Simulation summary

| Formula | Symmetry | System | experiment | Theory | Remark | Result |
|---|---|---|---|---|---|---|
| Zn4HgSTe4 | No. 160 | uniaxially strained by +1% along [1-100], zero transverse strain | - | r²SCAN+D3(BJ) | - | computed bandgap 0.24 eV |
| Ni3CoFe2 | No. 10 | - | - | r2SCAN | - | enthalpy of formation -0.09 eV per atom |
| TiZrHf4N4 | No. 10 | - | - | vdW-DF2 | - | mean density of states in a window of roughly ±0.4 eV centred on E_F 0.491 states/eV per atom; alloy formation enthalpy from the R-3m parent compounds Hf2ZrN2 and Hf2TiN2 8.131 meV/atom |
| TiVCr4 | F-43m | - | - | MS-PBEl | - | enthalpy of formation 0.08 eV per atom |
| PbIn4S3 | No. 139 | - | - | PBEsol | - | mean density of states in a window of roughly ±0.2 eV centred on E_F 0.265 states/eV per atom; VRH shear modulus G 24.02 GPa; Young's modulus E in the Hill approximation 63.45 GPa; C11 107.8 GPa; C12 30.11 GPa; C13 31.51 GPa |
| AlZnScO4 | No. 160 | - | - | PET-OMat-S (machine-learned potential) | - | VRH shear modulus G 68.43 GPa; Young's modulus E in the Hill approximation 181.1 GPa; C11 267.2 GPa; C12 122.2 GPa; C13 119.0 GPa; C33 282.3 GPa |
| Rb2AuBr | Fm-3m | - | - | PBEsol | - | softest optical mode frequency at q = 0 (negative if unstable) 53.11 cm-1; one-third of the trace of the high-frequency dielectric tensor 3.891; orientationally averaged refractive index in the long-wavelength limit 1.972; n_e − n_o 0.000 |
| GaZn2Ti | No. 123 | with the lattice vectors of VZn2Ga | - | r2SCAN | - | intrinsic resistivity at 300 K 8.6 μΩ cm |
| La3Cs3TeS5 | No. 8 | - | - | PBEsol | - | static relative permittivity 13.3 |
| Au4LiY | No. 160 | - | - | PBEsol | without LO-TO splitting | maximum zone-center phonon frequency (no LO-TO splitting) 474 cm-1 |
| Au2Mo3V3 | No. 155 | - | - | r2SCAN | - | volumetric mass density 11.41 g/cm^3; average nearest-neighbor distance 2.535 Å; a 7.003 Å; lattice constant c 8.577 Å; ⟨d_NN⟩ (Au site, 12-fold coordination) 2.771 Å |
| ZnPtMg | No. 38 | - | - | BLYP | - | average volume per atom 16.3 Å3/atom |
| ordered In0.2Ga0.8Sb | No. 160 | - | - | PET-OMAD-S (machine-learned potential) | - | softest optical mode frequency at q = 0 (negative if unstable) 27.61 cm-1 |
| CuPtLa2 | No. 38 | under biaxial strain of -3.6% in the (100) plane | - | HSE06 | - | average volume per atom 24.8 Å3/atom |
| NaHClBr | No. 8 | under biaxial strain of +1.5% in the (100) plane | - | r2SCAN | - | static relative permittivity 6.9 |
| ordered Ga2Se2.5S0.5 | No. 8 | - | - | rVV10 | - | highest zone-center phonon frequency of the computed cell 328.3 cm-1; alloy formation enthalpy from the Cmc21 parent compounds Ga2S3 and Ga2Se3 3.890 meV/atom |
| AuLaOS | No. 129 | - | - | rSCAN | - | computed minimum direct band gap 0.623 eV |
| Sr2RuCdO6 | C2/m | - | - | MACE-MPA-0 (machine-learned potential) | - | enthalpy of formation -1.91 eV per atom |
| TiSnS2Se2 | Pm | at 2 GPa | - | TM | - | mean density of states in a window of roughly ±0.2 eV centred on E_F 0.233 states/eV per atom |
| 3C-SiC | - | under biaxial strain of +0.5% in the (111) plane | unstrained SiC (F-43m): volume = 10.35 Å³/atom (diffraction) | r2SCAN | - | average volume per atom 10.4 Å3/atom |
| ordered InP0.25Sb0.75 | No. 115 | - | - | PBEsol | - | VRH shear modulus G 21.60 GPa; Young's modulus E in the Hill approximation 56.21 GPa; C11 79.47 GPa; C12 25.29 GPa; C13 37.29 GPa; C33 66.24 GPa |
| MgZn2Sb2 | P-3m1 | - | - | HSE06 | - | computed bandgap 0.00 eV |
| MoHfSe3Te | No. 156 | - | - | r²SCAN+rVV10 | without LO-TO splitting | maximum zone-center phonon frequency (no LO-TO splitting) 302 cm-1 |
| Al3B3As4Sb2 | No. 156 | - | - | r2SCAN | - | average volume per atom 20.0 Å3/atom |
| B19 RhMo | No. 51 | +1.5% shear, axes [100] and [001] | unstrained RhMo (phase not stated): band gap = 0 eV (a metal, no gap) | HSE06 | - | computed bandgap 0.00 eV |
| VTaTi2C4 | No. 166 | - | - | MACE-MPA-0 (machine-learned potential) | - | VRH shear modulus G 210.5 GPa; Young's modulus E in the Hill approximation 515.1 GPa; C11 582.0 GPa; C12 161.6 GPa; C13 188.8 GPa; C33 549.4 GPa |
| ordered Hf0.5Zr0.5C | No. 59 | - | - | r2SCAN | - | dimensionless electron–phonon coupling λ_el-ph 0.194; conduction-electron mean free path at 300 K 21.87 nm |
| Ga2TiMg | No. 123 | uniaxially strained by -0.8% along [001] | - | PBEsol+DMFT | - | largest paramagnetic-state d-shell local moment at long times 0.217 Bohr magnetons; maximum instantaneous local moment of a d shell 1.689 Bohr magnetons; mass enhancement m*/m 1.257 |
| Pt2Mn3 | No. 123 | with the lattice vectors of Mn3Ni2 | - | PBEsol | - | net magnetic moment μ 1.56 μB/atom |
| antiperovskite SnBa3O | - | - | volume = 32.34 Å³/atom (diffraction) | r2SCAN | - | average volume per atom 32.7 Å3/atom |
| CdAl2Pd9 | No. 164 | - | - | LDA | - | average volume per atom 14.4 Å3/atom |
| Zn3CuSc3Si2 | No. 189 | - | - | r2SCAN | - | volumetric mass density 5.149 g/cm^3; average nearest-neighbor distance 2.580 Å; a 6.439 Å; lattice constant c 4.048 Å; ⟨d_NN⟩ (Cu site, 9-fold coordination) 2.602 Å |